PBE run on Ca3Ti2SnO9 (space group Cm) finished: mass density = 3.989 g/cm3, mean NN distance = 1.990 angstrom, unit-cell parameter a = 10.69 angstrom, b lattice parameter = 5.393 angstrom, cell length c = 7.017 angstrom, β angle of the conventional unit cell = 99.79 degrees
rev-vdW-DF2 run on WReS4 (space group P-6m2) finished: mass density = 7.750 g/cm3, mean NN distance = 2.411 angstrom, unit-cell parameter a = 3.177 angstrom, cell length c = 12.22 angstrom, average distance from the W site to its 6 nearest neighbors = 2.419 angstrom
PBE run on bcc Ta finished: mass density = 16.45 g/cm3, mean NN distance = 2.874 angstrom, unit-cell parameter a = 3.318 angstrom, average distance from the Ta site to its 8 nearest neighbors = 2.874 angstrom [experiment: density = 16600 kg/m³ (at STP), a = 3.31 Å (bcc)]
PBEsol run on PbZr2CGe2 (space group I-4m2) finished: mass density = 6.922 g/cm3, mean NN distance = 2.480 angstrom, unit-cell parameter a = 3.285 angstrom, cell length c = 24.32 angstrom, average distance from the Pb site to its 4 nearest neighbors = 3.015 angstrom
PBEsol run on ordered Ba0.5Sr0.5TiO3 (space group Pm), 6 GPa finished: mass density = 5.848 g/cm3, volume change = -3.655 %
PBEsol run on TlCu3HfSe4 (space group P-43m) finished: mass density = 6.455 g/cm3, mean NN distance = 2.539 angstrom, unit-cell parameter a = 6.116 angstrom, average distance from the Tl site to its 4 nearest neighbors = 2.849 angstrom
PBEsol run on Pd3Ag (space group I4/mmm) finished: mass density = 11.80 g/cm3, mean NN distance = 2.754 angstrom, unit-cell parameter a = 3.894 angstrom, cell length c = 7.927 angstrom, average distance from the Ag site to its 12 nearest neighbors = 2.770 angstrom
LDA run on Rb2TeCl6 (space group Fm-3m) finished: mass density = 3.545 g/cm3, mean NN distance = 2.730 angstrom, unit-cell parameter a = 9.858 angstrom, average distance from the Rb site to its 12 nearest neighbors = 3.486 angstrom [experiment: density = 3.146 g/cm³, a = 10.233 Å (K2PtCl6 type, single crystal, Weissenberg and precession X-ray)]
PBEsol run on Pb2TiSnO6 (space group P4/mmm) finished: mass density = 8.774 g/cm3, mean NN distance = 2.131 angstrom, unit-cell parameter a = 4.010 angstrom, cell length c = 7.967 angstrom, average distance from the Pb site to its 12 nearest neighbors = 2.830 angstrom
PBEsol run on Ba3HfZr2O9 (space group Cmmm) finished: mass density = 6.956 g/cm3, mean NN distance = 2.257 angstrom, unit-cell parameter a = 5.910 angstrom, cell length c = 4.178 angstrom, mean distance between the Ba site and its first-shell neighbors = 2.952 angstrom
PBE run on ZnGeHf2P4 (space group I-4) finished: mass density = 5.429 g/cm3, mean NN distance = 2.462 angstrom, unit-cell parameter a = 5.778 angstrom, cell length c = 11.34 angstrom, average distance from the Hf site to its 4 nearest neighbors = 2.522 angstrom
PBEsol run on Ir3CoAl6 (space group P3m1) finished: mass density = 8.857 g/cm3, mean NN distance = 2.478 angstrom, unit-cell parameter a = 4.131 angstrom, cell length c = 10.12 angstrom, average distance from the Ir site to its 11 nearest neighbors = 2.639 angstrom
PBEsol run on NaMg4LaAs4 (space group P2/m) finished: mass density = 3.922 g/cm3, mean NN distance = 2.722 angstrom, unit-cell parameter a = 7.143 angstrom, b lattice parameter = 4.383 angstrom, cell length c = 7.558 angstrom, β angle of the conventional unit cell = 90.43 degrees
r2SCAN run on K2P4S7 (space group C2/c) finished: mass density = 2.125 g/cm3, mean NN distance = 2.268 angstrom, unit-cell parameter a = 9.901 angstrom, b lattice parameter = 7.676 angstrom, cell length c = 17.54 angstrom, β angle of the conventional unit cell = 90.05 degrees
PBEsol run on rhombohedral LaAlO3 finished: mass density = 6.583 g/cm3, mean NN distance = 2.016 angstrom, unit-cell parameter a = 5.353 angstrom, cell length c = 13.05 angstrom, shortest interatomic distance involving Al = 1.899 angstrom [experiment: density = 6.532 g/cm³ (perovskite, from unit-cell volume), a = 3.793 Å (perovskite, pseudocubic lattice parameter)]
PBEsol run on TiSiC2 (space group P3m1) finished: mass density = 3.587 g/cm3, mean NN distance = 1.929 angstrom, unit-cell parameter a = 3.197 angstrom, cell length c = 20.91 angstrom, average distance from the Ti site to its 4 nearest neighbors = 1.997 angstrom
PBEsol run on ordered In0.8Ga0.2Sb0.4As0.6 (space group R3m) finished: mass density = 5.603 g/cm3, mean NN distance = 2.631 angstrom, unit-cell parameter a = 4.373 angstrom, cell length c = 53.55 angstrom, average distance from the Sb site to its 4 nearest neighbors = 2.736 angstrom
LDA run on CrP (space group P63/mmc) finished: mass density = 5.899 g/cm3, mean NN distance = 2.286 angstrom, unit-cell parameter a = 3.022 angstrom, cell length c = 5.908 angstrom, average distance from the Cr site to its 6 nearest neighbors = 2.286 angstrom [experiment: CrP (Pnma): density = 5.484 g/cm³ (X-ray)]
r²SCAN+rVV10 run on WNb3STe7 (space group Pm) finished: mass density = 7.486 g/cm3, mean NN distance = 2.722 angstrom, unit-cell parameter a = 6.503 angstrom, b lattice parameter = 3.480 angstrom, cell length c = 13.61 angstrom, β angle of the conventional unit cell = 91.65 degrees
r²SCAN+D3(BJ) run on NbWSe4 (space group P-3m1) finished: mass density = 7.706 g/cm3, mean NN distance = 2.562 angstrom, unit-cell parameter a = 3.376 angstrom, cell length c = 25.88 angstrom, average distance from the Nb site to its 6 nearest neighbors = 2.579 angstrom
PBE+D3(BJ) run on NbPtS2Se2 (space group P2/m) finished: mass density = 6.921 g/cm3, mean NN distance = 2.473 angstrom, unit-cell parameter a = 5.663 angstrom, b lattice parameter = 3.543 angstrom, cell length c = 6.108 angstrom, β angle of the conventional unit cell = 93.20 degrees
PBE run on D03 Fe3Ga (space group Fm-3m) finished: mass density = 8.252 g/cm3, mean NN distance = 2.494 angstrom, unit-cell parameter a = 5.759 angstrom, average distance from the Ga site to its 8 nearest neighbors = 2.494 angstrom [experiment: a = 5.812 Å]
PBE run on Co3AlB (space group Pm-3m) finished: mass density = 6.680 g/cm3, mean NN distance = 2.038 angstrom, unit-cell parameter a = 3.764 angstrom, average distance from the Co site to its 2 nearest neighbors = 1.882 angstrom
PBEsol run on V2ZrSi2 (space group I4/mmm) finished: mass density = 5.543 g/cm3, mean NN distance = 2.469 angstrom, unit-cell parameter a = 3.675 angstrom, cell length c = 11.06 angstrom, average distance from the V site to its 4 nearest neighbors = 2.443 angstrom
PBEsol run on Mg2CoZnO4 (space group P4mm) (remark: not the ground state) finished: mass density = 5.239 g/cm3, mean NN distance = 2.093 angstrom, unit-cell parameter a = 2.960 angstrom, cell length c = 8.570 angstrom, average distance from the Co site to its 6 nearest neighbors = 2.115 angstrom
r²SCAN+D3(BJ) run on ZrTe3 (space group P21/m) finished: mass density = 6.714 g/cm3, mean NN distance = 2.899 angstrom, unit-cell parameter a = 5.889 angstrom, b lattice parameter = 3.933 angstrom, cell length c = 10.22 angstrom, β angle of the conventional unit cell = 97.74 degrees [experiment: density = 6970 kg/m³, a = 5.89, b = 3.93, c = 10.09 Å (monoclinic ZrTe3 chain structure, on the paper's own axes)]
PBEsol run on ScBa2Cu3O7 (space group Pmmm) finished: mass density = 6.354 g/cm3, mean NN distance = 2.045 angstrom, unit-cell parameter a = 3.725 angstrom, b lattice parameter = 3.824 angstrom, cell length c = 11.42 angstrom, average distance from the Sc site to its 8 nearest neighbors = 2.290 angstrom
r2SCAN run on Pb2Ge5Si5 (space group P3m1) finished: mass density = 5.239 g/cm3, mean NN distance = 2.433 angstrom, unit-cell parameter a = 4.088 angstrom, cell length c = 20.10 angstrom, average distance from the Pb site to its 4 nearest neighbors = 2.673 angstrom
r2SCAN run on ThIrAl (space group P-62m) finished: mass density = 12.10 g/cm3, mean NN distance = 2.806 angstrom, unit-cell parameter a = 7.181 angstrom, cell length c = 4.162 angstrom, average distance from the Al site to its 12 nearest neighbors = 3.047 angstrom [experiment: a = 7.176 Å (Fe2P type, along a)]
rVV10 run on Pb2FeTaO6 (space group Pmm2) (remark: not the ground state) finished: mass density = 9.335 g/cm3, mean NN distance = 2.086 angstrom, unit-cell parameter a = 3.985 angstrom, b lattice parameter = 8.298 angstrom, cell length c = 4.020 angstrom, average distance from the Fe site to its 5 nearest neighbors = 2.032 angstrom
PBE run on Pb4Bi2O9 (space group P-3m1) finished: mass density = 9.110 g/cm3, mean NN distance = 2.272 angstrom, unit-cell parameter a = 6.165 angstrom, cell length c = 7.702 angstrom, average distance from the Bi site to its 3 nearest neighbors = 2.111 angstrom
PBE run on SnC6 (space group P6/mmm) finished: mass density = 2.627 g/cm3, mean NN distance = 1.801 angstrom, unit-cell parameter a = 4.247 angstrom, cell length c = 7.720 angstrom, average distance from the Sn site to its 30 nearest neighbors = 4.409 angstrom